Simulation summary

## hexagonal zinc telluride [P6₃mc, hexagonal], +1.6% axial strain in the [0001] direction
HSE06 results
calculated lowest direct band-gap energy E_dir: 2.203 eV
experiment: ZnTe (P63mc): band gap = 2.3 eV (nanostructure, micro-photoluminescence of single nanowires at room temperature)

## CaIrSi₃ [I4mm, tetragonal]
PBEsol results
formation enthalpy: -0.68 eV atom⁻¹

## Ti2InN [P63/mmc]
PET-OMat-S (machine-learned potential) results
atomic volume: 14.6 Å3/atom

## Nb₃Al₅ [P4/mmm, tetragonal]
PBEsol results
cell length a: 3.934 angstrom
lattice parameter c: 8.303 angstrom
D_calc: 5.344 g/cm3
average nearest-neighbor distance: 2.782 angstrom

## L12 scandium trialuminide [Pm3̄m, cubic], pressurized to 20 GPa
PBEsol results
atomic volume: 14.4 Å3/atom

## B4 magnesium oxide
PET-MAD-S 1.6 (machine-learned potential) results
lattice thermal conductivity at 300 K, averaged over x, y and z: 93.90 W/(m·K)
phonon thermal conductivity perpendicular to the c-axis at 300 K: 83.59 W/(m·K)
lattice thermal conductivity κL along c at 300 K: 114.5 W/(m·K)
direction-averaged lattice contribution to the thermal conductivity at 300 K with every element isotopically pure: 103.9 W/(m·K)
experiment: MgO (Fm-3m): thermal conductivity = 42 W/(m K) (298 K), thermal conductivity = 38 W/(m K) (polycrystal, 311 K, spectroscopically pure), thermal conductivity = 40 W/(m K) (ceramic, 293 K, dense)

## fluorite ceria, (001) in-plane biaxial strain of +1.5%
MS2 results
atomic volume: 13.5 Å3/atom
experiment: unstrained CeO2 (Fm-3m): volume = 13.18 Å³/atom (298 K, diffraction)

## NbTaMo₂ [Fm3̄m, cubic], fixed NbWMo₂ cell
PBEsol results
electron-phonon coupling constant λ: 0.259
mean free path of electrons at 300 K: 17.40 nm

## HfMoN2 [P-6m2]
PET-OMAD-S (machine-learned potential) results
min. optical phonon freq. at Γ (imag. as negative): 123.5 cm⁻¹

## GaAlNP [Pmm2]
rSCAN results
atomic volume: 15.1 Å3/atom

## ZnSe [Fm-3m]
PW91 results
mean Fermi speed: 4.827 10⁵ m/s
E − EZB: 310.2 meV atom⁻¹

## cubic cadmium selenide [F4̄3m, cubic], (001) in-plane biaxial strain of +1%
RPBE results
effective mass of electrons: 0.06 m₀
experiment: CdSe (F-43m): electron mass = 0.119 m_e (film, doped, 10.5 nm, 4.2 K, cyclotron resonance)

## Mo₃Ag [Pm3̄m, cubic]
r2SCAN results
B0: 236 GPa

## L12 PdCu₃, (001) in-plane biaxial strain of +0.8%
optB86b-vdW results
atomic volume: 12.6 Å3/atom
experiment: unstrained PdCu3 (Pm-3m): volume = 12.56 Å³/atom (diffraction)

## NaZnAs [F-43m]
PBEsol results
calculated electronic band gap: 0.00 eV

## ScB₃N₄ [P4̄3m, cubic]
PBE results
effective mass of electrons: 0.51 m₀

## NiCuAl [P3m1, trigonal]
PBEsol results
B0: 152 GPa

## CdZn₃S₄ [Cm, monoclinic]
PBEsol results
calculated lowest direct band-gap energy E_dir: 1.694 eV
experiment: Cd0.25Zn0.75S (alloy, P63mc): band gap = 3.2 eV (film, optical absorption)

## LiC [Immm, orthorhombic], pressurized to 8 GPa
HSE06@PBE results
calculated electronic band gap: 4.22 eV

## zinc-blende ZnS, -0.8% axial strain in the [111] direction
PET-OMAD-S (machine-learned potential) results
E_strain: 0.445 meV atom⁻¹
σ_uniaxial (tensile > 0): -0.930 GPa

## MgZnO₂ [R3̄m, rhombohedral], +0.8% axial strain in the [11̄00] direction
PBEsol on HSE06 bands with spin–orbit coupling results
directionally averaged electron mobility at 300 K: 231.8 cm2/V·s
μn (∥ stress, 300 K): 217.7 cm2/V·s
mean transverse electron mobility (⊥ to the loading axis, 300 K): 238.8 cm2/V·s

## Ru2RhPt [P4mm]
PBEsol results
⟨ρλ⟩ (orientational average): 4.560 10⁻¹⁶ Ω m²
basal-plane ρλ: 3.937 10⁻¹⁶ Ω m²
ρλ along the c-axis: 6.672 10⁻¹⁶ Ω m²
Voigt-Reuss-Hill Poisson ratio ν_VRH: 0.260
polycrystalline longitudinal sound velocity: 6.085 km s⁻¹
vt (polycrystal): 3.467 km s⁻¹

## AuGa2 [Fm-3m]
PBEsol results
ρ(300 K): 9.6 micro-ohm cm
experiment: resistivity = 13 μΩ cm (295 K, quoted from Jan et al.)

## Sc₃AlN₄ [I4/mmm, tetragonal], (001) in-plane biaxial strain of -1%
PBE results
harmonic mean of the directional hole effective masses: 0.312 m₀